Co3NiSi8 (R-3m) was studied in PET-OMAD-S (machine-learned potential), where its atomic volume equals 12.6 Å3/atom.
SnTiBa₂O₆ (No. 25) was studied in PET-OMAD-S (machine-learned potential), where its atomic volume equals 13.4 Å3/atom.
AlGaNAs (No. 156) (-1.6% biaxial strain in the (0001) plane) was studied in PET-MAD-S 1.6 (machine-learned potential), where its atomic volume equals 15.7 Å3/atom.
Within DFT-PBEsol, AgCu2Ge (F-43m) (at 6 GPa) is found to have an atomic volume of 13.4 Å3/atom.
Cu₂Ag₂PF (No. 99) (at 10 GPa) was studied in DFT (r2SCAN), where its atomic volume equals 13.6 Å3/atom.
GaCs₃Cl₆ (No. 225) was studied in DFT-PBEsol, where its atomic volume equals 33.8 Å3/atom.
Within DFT-PBE, Zn3Ge2 (P4/mbm) (at 12 GPa) is found to have an atomic volume of 15.8 Å3/atom.
Within PET-OMat-S (machine-learned potential), Al₄FeHgSe₈ (No. 216) is found to have an atomic volume of 22.7 Å3/atom.
elemental bismuth (No. 225) was studied in PBEsol+SOC, where its atomic volume equals 30.9 Å3/atom. When Bi (R-3m) is measured, the volume is 35.38 Å³/atom (diffraction).
TiMg₂SiO₆ (No. 146) was studied in DFT-PBE, where its atomic volume equals 9.9 Å3/atom.
Within DFT (r2SCAN), MoWGe₂Si₂ (No. 8) (+2.4% biaxial strain in the (010) plane) is found to have an atomic volume of 14.7 Å3/atom.
GeSi5N8 (I-4) (-0.8% biaxial strain in the (001) plane) was studied in PET-OMat-S+D3(BJ) (machine-learned potential), where its atomic volume equals 9.8 Å3/atom.
ZnCdSSe (No. 25) (+1% biaxial strain in the (010) plane) was studied in DFT (LDA), where its atomic volume equals 23.4 Å3/atom.
Al₄NiCo₂Mn (No. 47) (Pmmm order) was studied in DFT-PBEsol, where its atomic volume equals 11.6 Å3/atom.
Within EAM (force field), MoSi2-type AlAu₂ is found to have an atomic volume of 17.4 Å3/atom.
MnP-type nickel monosilicide (No. 62) (at 3 GPa) was studied in DFT-PBEsol, where its atomic volume equals 11.6 Å3/atom. When NiSi (Pnma) at ambient pressure is measured, the volume is 12.10 Å³/atom (diffraction).
Within DFT-PBE, Al₃GaAsSb₃ (No. 8) is found to have an atomic volume of 28.8 Å3/atom.
Within DFT (LDA), In₃As₂Sb (No. 119) is found to have an atomic volume of 29.2 Å3/atom.
Within DFT (r2SCAN), ordered WGe₀.₅Si₁.₅ (No. 8) (+1% uniaxial strain along [001]) is found to have an atomic volume of 13.9 Å3/atom.
InAg (No. 187) (-1% uniaxial strain along [11-20]) was studied in SevenNet-0 (machine-learned potential), where its atomic volume equals 21.6 Å3/atom.
cubic thorium(IV) oxide (+2% biaxial strain in the (001) plane) was studied in SevenNet-l3i5 (machine-learned potential), where its atomic volume equals 15.2 Å3/atom. Experimentally, unstrained ThO2 (Fm-3m) has a volume of 14.57 Å³/atom (diffraction).
GaScO₃ (No. 161) (-1% biaxial strain in the (0001) plane) was studied in PET-MAD-S 1.6+D3(BJ) (machine-learned potential), where its atomic volume equals 10.4 Å3/atom.
Ti₂CNb (No. 166) (at 2 GPa) was studied in DFT-PBE, where its atomic volume equals 14.3 Å3/atom.
SbGaP2 (P3m1) was studied in r²SCAN+rVV10, where its atomic volume equals 25.9 Å3/atom.
Within DFT (LDA), ordered Ga₀.₇₅Al₀.₂₅As (No. 156) (+2.4% uniaxial strain along [0001]) is found to have an atomic volume of 22.6 Å3/atom.
Within PET-MAD-S 1.6 (machine-learned potential), β-trisilicon tetranitride is found to have an atomic volume of 10.4 Å3/atom. As measured, Si3N4 (P63/m) has a volume of 10.39 Å³/atom (150 K, diffraction).
AlVB₄ (No. 47) was studied in MACE-MPA-0 (machine-learned potential), where its atomic volume equals 8.1 Å3/atom.
Within DFT (r2SCAN), AlInPSb (No. 160) (+2% uniaxial strain along [11-20]) is found to have an atomic volume of 27.6 Å3/atom.
Within PET-OMAD-S (machine-learned potential), LiInH₂F₂ (No. 160) (at 8 GPa) is found to have an atomic volume of 9.7 Å3/atom.
Sc₂Ca₂CAs₂ (No. 187) (+1.2% uniaxial strain along [0001]) was studied in DFT-PBEsol, where its atomic volume equals 22.8 Å3/atom.
Within SevenNet-l3i5 (machine-learned potential), MoRu₂HfO₈ (No. 10) is found to have an atomic volume of 11.7 Å3/atom.
CGSe (No. 194) (+1.5% biaxial strain in the (0001) plane) was studied in MACE-MPA-0 (machine-learned potential), where its atomic volume equals 24.0 Å3/atom. Measurements on unstrained CuGaSe2 (I-42d) find a volume of 21.76 Å³/atom (293 K, diffraction).